{"compound": "BaCaTi2O6", "space_group": "Fm-3m", "system": "at the lattice parameters of BaSrTi2O6", "method": "DFT-LDA", "calculated energy band gap [eV]": 1.75}
{"compound": "wurtzite gallium nitride", "experiment": "band gap = 3.39 eV (wurtzite, 298 K)", "method": "AM05", "calculated energy band gap [eV]": 1.98}
{"compound": "BaCdOS", "space_group": "Cmcm", "system": "at the lattice parameters of BaZnOS", "method": "DFT-LDA", "calculated energy band gap [eV]": 1.73}
{"compound": "InCuGa2O4", "space_group": "P-6m2", "method": "HSEsol", "calculated energy band gap [eV]": 0.00}
{"compound": "ordered Mg0.2Cd0.8O", "space_group": "I-4m2", "method": "DFT (PBEsol)", "remark": "doubtful: the gap is so narrow that the bands may be crossed or inverted", "calculated energy band gap [eV]": 0.05}
{"compound": "Mn5Se8", "space_group": "C2/m", "method": "DFT-LDA", "calculated energy band gap [eV]": 0.00}
{"compound": "MgZn2O3", "space_group": "Cmc2_1", "experiment": "MgZn2O3 (alloy, P63mc): band gap = 3.99 eV (film, optical transmission)", "method": "GLLB-SC", "calculated energy band gap [eV]": 3.51}
{"compound": "In4Bi3Sb", "space_group": "P-43m", "method": "PBE+D3(BJ)", "calculated energy band gap [eV]": 0.00}
{"compound": "PbPS3", "system": "ultrathin sheet, strained +2% along both in-plane axes", "method": "HSE06 hybrid DFT", "calculated energy band gap [eV]": 2.65}
{"compound": "LuNbO2Se2", "space_group": "P-4m2", "system": "2 GPa", "method": "DFT (PBE)", "calculated energy band gap [eV]": 0.00}
{"compound": "tetragonal zirconium dihydride", "method": "DFT (PBE)", "calculated energy band gap [eV]": 0.00}
{"compound": "Ge2Sc2Te5", "space_group": "P-3m1", "system": "-2.4% biaxial strain in the (0001) plane", "method": "HSEsol", "calculated energy band gap [eV]": 0.81}
{"compound": "Cd3ZnS2Se2", "space_group": "R3m", "system": "(11-20) plane strained biaxially by -1.5%", "method": "DFT (PBEsol)", "calculated energy band gap [eV]": 0.53}
{"compound": "ordered PtGe0.375Si0.625", "space_group": "Pm", "system": "(001) plane strained biaxially by +1%", "method": "PW91", "calculated energy band gap [eV]": 0.00}
{"compound": "BaCdPF", "space_group": "P4/nmm", "method": "HSE06@PBE", "calculated energy band gap [eV]": 1.87}
{"compound": "zirconium monoarsenide (ZrAs)", "space_group": "P6_3/mmc", "system": "initially wurtzite", "method": "DFT (PBEsol)", "calculated energy band gap [eV]": 0.00}